Calculated properties

According to DFT (PBEsol), KAsHf2O6 [Amm2] (3 GPa) has a conduction-band effective mass of 1.12 m₀.
At the DFT (r2SCAN) level, Al2Si2O7 [P21/m] shows a conduction-band effective mass of 0.44 m₀.
At the DFT (PBEsol) level, chalcopyrite CuGaTe2 [I-42d] (+1% uniaxial strain along [110], other dimensions held) (remark: doubtful: the gap is so narrow that the bands may be inverted) shows a conduction-band effective mass of 0.03 m₀.
At the r2SCAN+rVV10 level, C16H8Se3 [P212121] (with the lattice vectors of C16H8S3) shows a conduction-band effective mass of 2.54 m₀.
According to r2SCAN+D3(BJ), C2I4O2Pt2 [C2/c] (at 1 GPa) (remark: doubtful) has a conduction-band effective mass of 1.72 m₀.
According to hybrid DFT (HSE06), KYbBr3 [Pm-3m] (under biaxial strain of +1.5% in the (111) plane, other dimensions fixed) has a conduction-band effective mass of 0.37 m₀.
At the hybrid DFT (HSE06) level, Al4BP5 [R3m] (remark: doubtful) shows a conduction-band effective mass of 0.23 m₀.
At the DFT (LDA) level, C14H12N2S4 [P-1] (2 GPa) (remark: doubtful) shows a conduction-band effective mass of 2.05 m₀.
At the DFT (r2SCAN) level, In2CN2O2 [P-3m1] shows a conduction-band effective mass of 0.41 m₀.
At the GLLB-SC level, Ga3AlN4 [P3m1] shows a conduction-band effective mass of 0.23 m₀.
According to DFT (LDA), MgHg2Zn3S6 [Cm] has a conduction-band effective mass of 0.13 m₀.
As measured, unstrained BP (zincblende, F-43m) has an electron mass of 0.67 m_e (300 K). According to hybrid DFT (HSE06), wurtzite boron phosphide (+4.5% shear, axes [1-100] and [11-20]) has a conduction-band effective mass of 0.30 m₀.
According to MS-B86bl, CsAsCl6 [F-43m] (on the lattice of CsVCl6) has a conduction-band effective mass of 1.59 m₀.
According to vdW-DF-cx, sodium disulfide [Cmce] (+2.25% shear, axes [100] and [010]) has a conduction-band effective mass of 0.64 m₀.
According to DFT (PBEsol), HfGeO4 [Cmmm] has a conduction-band effective mass of 0.34 m₀.
In experiments on Ar (solid, Fm-3m), the electron mass is 0.5 m_e (from Wannier series of Xe impurity, impurity exciton spectra). At the SCAN level, bcc argon [Im-3m] shows a conduction-band effective mass of 0.61 m₀.
According to DFT (r2SCAN), nickel(II) carbonate [R-3c] (remark: not the ground state; doubtful) has a conduction-band effective mass of 2.98 m₀.
At the DFT (r2SCAN) level, KAlSTe [I212121] (with the lattice vectors of AgAlSTe) shows a conduction-band effective mass of 0.43 m₀.
At the r2SCAN+rVV10 level, C6H3Cl3 [C2/c] (under biaxial strain of -0.8% in the (001) plane) shows a conduction-band effective mass of 3.36 m₀.
According to WC, KNaSe [P4/nmm] has a conduction-band effective mass of 0.24 m₀.
According to HSE06+D3, C4H12F4O2Se2Sn2 [P-1] (-2.4% [100] uniaxial strain) (remark: doubtful: the cell may not be fully relaxed) has a conduction-band effective mass of 1.44 m₀.
At the HSE06+D3(BJ) level, nitrogen [P-1] (+0.75% [010] uniaxial strain) shows a conduction-band effective mass of 1.21 m₀.
At the DFT (r2SCAN) level, KAuH3 [I4/mmm] (remark: doubtful) shows a conduction-band effective mass of 0.25 m₀.
In the lab, SrTiO3 (Pm-3m) shows an electron mass of 1.5 mₑ (a cyclotron mass, at a low temperature, by quantum oscillations, on electron-doped single crystals). At the DFT (LDA) level, STO [P4mm] (with the lattice vectors of BaTiO3) shows a conduction-band effective mass of 0.59 m₀.